First-principles data

Compound & Space group & Case & Theory & Volume [Å³ per atom] & lab value \\
\hline
Pt3NiSi4 & Pm & +2% biaxial strain in the (010) plane & PBE & 14.8 & - \\
trigonal KZnLuH$_{6}$ & P3m1 & - & MACE-MPA-0 (machine-learned potential) & 10.1 & - \\
tetragonal Si$_{5}$C$_{3}$Ge$_{2}$ & I-4m2 & P = 1.5 GPa & PBE & 14.0 & - \\
monoclinic K$_{2}$MgHfO$_{4}$ & C2/m & -2% uniaxial deformation along [001] & PBEsol & 13.2 & - \\
rhombohedral Al$_{2}$SeS & R3m & - & PBE+D3(BJ) & 22.9 & - \\
cubic Ca$_{3}$In & Fm-3m & - & PET-OMat-S (machine-learned potential) & 32.8 & - \\
wurtzite indium(III) antimonide & - & - & r2SCAN & 35.2 & InSb (F-43m): volume 33.98 Å³/atom (diffraction) \\
rhombohedral Zn$_{5}$S$_{3}$Se$_{2}$ & R3m & P = 1 GPa & Stillinger-Weber (force field) & 20.9 & - \\